Calculated properties

rhombohedral bismuth selenide (space group R$\bar{3}$m, rhombohedral), ultrathin sheet, 3 layers by LDA → calculated E$_{gap}$ 0.32 eV [expt.: Bi2Se3 (tetradymite-type layered, R-3m): optical gap = 0.52 eV (few layers, film, 6 layers, optical absorption)]
AlInSb$_{2}$ (space group R3m, rhombohedral), (11$\bar{2}$0)-oriented surface, 9.0 Å film by HSE06@PBE → calculated E$_{gap}$ 1.26 eV
C$_{2}$HfSi (space group R3m, rhombohedral) by HSEsol → calculated E$_{gap}$ 1.99 eV
rocksalt zirconium nitride (space group Fm$\bar{3}$m, cubic), (001)-oriented surface, 9.1 Å film by WC → calculated E$_{gap}$ 0.00 eV [expt.: bulk ZrN (NaCl type, Fm-3m): band gap = 0 eV (a metal, no gap)]
Ba$_{2}$LaO$_{6}$Ta (space group C2/m, monoclinic), (010)-oriented surface, 6.1 Å film by PBEsol → calculated E$_{gap}$ 2.61 eV
hexagonal-diamond germanium (space group P6$_{3}$/mmc, hexagonal), (10$\bar{1}$0)-oriented surface, 6.9 Å film, hydrogen-capped by HSE06 → calculated E$_{gap}$ 1.63 eV
Pb$_{4}$SeSnTe$_{4}$ (space group R3m, rhombohedral), (11$\bar{2}$0)-oriented surface, 4.5 Å film by PBEsol → calculated E$_{gap}$ 1.05 eV
Be$_{2}$CdSeTe$_{3}$Zn (space group Cm, monoclinic), (010)-oriented surface, 10.3 Å film by HSE06@PBE → calculated E$_{gap}$ 2.72 eV
cubic barium zirconate (space group Pm$\bar{3}$m, cubic) by LDA+U → calculated E$_{gap}$ 3.18 eV [expt.: band gap = 5.33 eV (cubic perovskite)]
alpha-cadmium sulfate, (100)-oriented surface, 13.1 Å film by r²SCAN+D4 → calculated E$_{gap}$ 3.40 eV
WMoS3Se, sheet by r2SCAN → calculated E$_{gap}$ 1.79 eV
In$_{2}$SSe (space group P6$_{3}$mc, hexagonal) by HSE06@PBE → calculated E$_{gap}$ 1.31 eV